Simulation summary

compound & symmetry & system & functional & result & measured \\
\hline
Mg3Au & P63/mmc & -0.8% biaxial strain in the (0001) plane & SevenNet-l3i5 (machine-learned potential) & energy relative to the unstrained cell 0.968 meV/atom; mean in-plane stress, positive in tension -0.962 GPa & - \\
NaLi$_2$F$_3$ & Immm & at 1.5 GPa & DFT (PBEsol) & volume 9 Å³ per atom & - \\
Pd$_3$P$_2$S$_8$ & P$\bar{3}$m1 & -1.5% uniaxial strain along [1-100] & PBE+D3(BJ) & volume 22 Å³ per atom & unstrained Pd3P2S8 (P-3m1): volume = 22.54 Å³/atom (diffraction) \\
ZnSe & - & +2% uniaxial strain along [111] & DFT (PBE) & energy relative to the unstrained cell 3.163 meV/atom; uniaxial stress, positive in tension 1.677 GPa & - \\
ScGe$_2$SbSe$_5$ & P3m1 & -0.75% biaxial strain in the (0001) plane & rev-vdW-DF2 & volume 24 Å³ per atom & - \\
Ru3IrO8 & C2/m & -1.5% biaxial strain in the (001) plane & revTPSS & density of states within about 0.4 eV of the Fermi level 0.521 states/eV per atom & - \\
ordered Ga$_{0.8}$Al$_{0.2}$P & Imm2 & -1.5% biaxial strain in the (010) plane & GFN1-xTB (tight binding) & volume 22 Å³ per atom & - \\
ordered InP$_{0.8}$As$_{0.2}$ & R3m & - & DFT (PBE) & lowest optical phonon at the zone centre (negative if imaginary) 34.94 cm⁻¹ & - \\